Simulation summary

Q: What does r2SCANh give for a neutral native sulfur interstitial in KVS<sub>2</sub>O<sub>8</sub> (R-3, rhombohedral) (36 atoms per supercell)?
A: The calculated gap between filled and empty levels is 1.280 eV, the net spin moment of the cell is 6 μB and the largest spin moment on one atom is 1.664 μB.

Task: estimate the r²SCAN result for Sc<sub>2</sub>Hf<sub>3</sub>ZrZn<sub>6</sub> (I4mm, tetragonal).
Answer: volume 18.0 Å³ per atom

Task: estimate the GGA-PBEsol result for the (0001) EuHg<sub>3</sub> surface (P6<sub>3</sub>/mmc, hexagonal) (7.6 Å thin film) (remark: not the ground state).
Answer: surface energy 0.67 J/m²

Task: estimate the MACE-MPA-0 (machine-learned potential) result for the (11-20) CeAgGe surface (P6<sub>3</sub>mc, hexagonal) (4.5 Å thin film).
Answer: surface energy 0.95 J/m²

Q: What does rev-vdW-DF2 give for Au<sub>6</sub>AgSn (P-6m2, hexagonal)?
A: The density of states within about 0.4 eV of the Fermi level is 0.287 states/eV per atom.

Task: estimate the GGA-PBEsol result for PrCu2Si2 (I4/mmm).
Answer: volume 15.9 Å³ per atom

Q: What does HSE give for CsHSe (P-1)?
A: The calculated widest gap near the Fermi level is 3.771 eV and the calculated gap between filled and empty levels is 3.771 eV.

Task: estimate the OFR2 result for the (100) Pd<sub>5</sub>Se surface (C2/m, monoclinic) (15.4 Å thin film).
Answer: density of states within about 0.2 eV of the Fermi level 0.967 states/eV per atom

Task: estimate the LDA result for Sn<sub>2</sub>SSe<sub>3</sub> (Pmn2<sub>1</sub>, orthorhombic).
Answer: hole mass (harmonic mean over directions) 0.460 m_e

Task: estimate the DD-RSH-CAM result for strontium at the magnesium position in orthorhombic magnesium silicon nitride (on 1 of 8 sublattice sites).
Answer: calculated widest gap near the Fermi level 5.973 eV and calculated gap between filled and empty levels 5.973 eV
In experiments on undoped MgSiN2 (wurtzite-type superstructure, orthorhombic, Pna21), the band gap is 5.6 eV (powder, X-ray absorption and emission spectroscopy).

Q: What does BEEF-vdW give for a neutral vanadium-on-silicon antisite defect in Sr<sub>3</sub>VSi<sub>2</sub>O<sub>8</sub> (P-3m1, trigonal) (42 atoms per supercell) (remark: doubtful)?
A: The calculated widest gap near the Fermi level is 0.949 eV and the calculated gap between filled and empty levels is 0.000 eV.

Task: estimate the r²SCAN result for palladium at the cobalt position in a sheet of cobalt(IV) oxide (on 1 of 12 sublattice sites).
Answer: density of states within about 0.4 eV of the Fermi level 0.442 states/eV per atom, spin polarisation near the Fermi level -86.52 %, net spin moment of the cell 11 μB and largest spin moment on one atom 0.854 μB

Task: estimate the r2SCAN+D3(BJ) result for SnPtS<sub>3</sub>Se (Cm, monoclinic).
Answer: calculated band gap 1.38 eV

Q: What does GGA-PBEsol give for Pt<sub>4</sub>ZnAu<sub>3</sub> (Fmm2, orthorhombic)?
A: The longitudinal speed of sound in a polycrystal is 3.790 km/s, the transverse speed of sound in a polycrystal is 1.521 km/s and the elastic Debye temperature is 205.4 K.

Task: estimate the GGA-PBEsol result for the (110) surface of TaNbCrRu (P4mm) (8.7 Å film).
Answer: surface energy 2.97 J/m²

Task: estimate the rMS-RPBEl result for the (100) surface of GeSiC2 (Ama2) (7.9 Å film).
Answer: ionization energy 4.69 eV

Task: estimate the GGA-PBEsol result for SrPdSn (P-62m, hexagonal).
Answer: formation energy -0.75 eV per atom

Q: What does MS-PBEl give for LiSr<sub>2</sub>Fe<sub>2</sub>N<sub>3</sub> (C2/c, monoclinic)?
A: The density of states within about 0.4 eV of the Fermi level is 0.134 states/eV per atom and the largest spin moment on one atom is 2.247 μB.

Task: estimate the mBEEF result for Sc<sub>4</sub>FeAl<sub>3</sub> (P4/mmm, tetragonal).
Answer: density of states within about 0.4 eV of the Fermi level 0.321 states/eV per atom

Task: estimate the r²SCAN result for La<sub>3</sub>Ga<sub>6</sub>Si<sub>5</sub>Ge (R3, rhombohedral).
Answer: formation energy -0.42 eV per atom

Task: estimate the HSE result for In3GaAlSb5 (Imm2).
Answer: calculated widest gap near the Fermi level 0.591 eV and calculated gap between filled and empty levels 0.591 eV

Task: estimate the N12 result for the (11-20) surface of PtNiO2 (R-3m) (8.5 Å film) (remark: not the ground state).
Answer: work function 4.66 eV

Task: estimate the HSE result for Cr<sub>4</sub>AgZnTe<sub>4</sub>Se<sub>4</sub> (Imm2, orthorhombic).
Answer: calculated band gap 0.00 eV

Task: estimate the r2SCAN+SOC result for a neutral Li interstitial in Tl2PbZrS4 (C2/c) (32-atom cell, from the pure elements) (remark: doubtful: it includes the strain energy of another functional's geometry).
Answer: formation energy -0.10 eV